DFT (LDA) gives antifluorite magnesium germanide (Fm-3m, no. 225) a V/N of 20.7 Å³ per atom.
RPBE gives full-Heusler InHfPd2 a net magnetic moment μ of 0.00 μB per atom.
DFT-PBEsol predicts that Pb4V2O4(Se2O5)(SeO3)4 (Fdd2) has a V/N of 15.1 Å³ per atom. When it is measured, the volume is 15.07 Å³/atom (296 K, diffraction).
DFT-HSE06 predicts that δ-NaAsSe2 has an a-axis lattice constant of 5.863 angstrom, a lattice parameter b of 24.845 angstrom and a c of 12.106 angstrom. Experimentally, it has a = 5.83, b = 24.27, c = 11.82 Å (diffraction, on the paper's own axes).
r2SCAN+D3 predicts that antifluorite magnesium silicide has a static relative permittivity of 19.1. Experimentally, it has a static permittivity of 20.
SCAN predicts that orthorhombic zinc monoarsenide has a computed minimum vertical gap between the valence and conduction bands of 0.93 eV.
rVV10 predicts that the cerium ruthenium antimonide CeRu4Sb12 (Im-3, no. 204) has a modulus of elasticity in shear (isotropic) of 51.7 GPa, an aggregate Young's modulus of 129 GPa, a Poisson's ratio (polycrystalline average) of 0.253, a single-crystal elastic constant C11 of 180 GPa, a single-crystal elastic constant C12 of 40.9 GPa and a single-crystal elastic constant C13 of 40.9 GPa. When it is measured, the C11 is 155 GPa (filled skutterudite, single crystal, 4.2 K, ultrasonic phase comparison).
BLYP gives zircon-type ZrSiO4 (remark: of the electrons alone, at long wavelengths) a refractive index of 2.03 and a double refraction of 0.0625. In experiments on it, the refractive index is 1.96 (zircon) and the size of the birefringence is 0.059 (zircon, at 589 nm).
r2SCAN+D4 predicts that In4Se3 (tetraindium triselenide) (Pnnm, no. 58) has a formation energy of -0.56 eV/atom.
r2SCAN+rVV10 with independent particles and HSE06's gap gives CdTe (cadmium telluride) (r2SCAN+rVV10 optimized structure) a high-frequency dielectric constant ε∞ of 7.17. When it is measured, the electronic permittivity is 7.2 (cubic).
HSEsol predicts that RuO2 (P42/mnm) (remark: the highest of several in any direction) has a Γ-point LO phonon wavenumber of 807 cm-1.
vdW-DF-cx predicts that Fe2BP3O12 (P6_3/m, no. 176) (remark: in its own antiferromagnetic order) has a net magnetic moment μ of 0.00 μB per atom.
DFT-HSE06 gives intermetallic SmPd2Al3 (P6/mmm, no. 191) an a-axis lattice constant of 5.428 angstrom and a c of 4.189 angstrom. In experiments on it, a = 5.413, c = 4.2 Å (diffraction).
DFT-PBE gives Tl3AsS4 (Pnma) an a-axis lattice constant of 9.312 angstrom, a lattice parameter b of 11.140 angstrom and a c of 9.350 angstrom. Experiment gives it a = 8.894, b = 10.855, c = 9.079 Å (diffraction, on the paper's own axes).
optB88-vdW gives alpha-cesium chloride a V/N of 34.5 Å³ per atom. Experiment gives it a volume of 35.04 Å³/atom (diffraction).
r2SCAN0 gives calcite (calcium carbonate) a computed minimum vertical gap between the valence and conduction bands of 8.66 eV.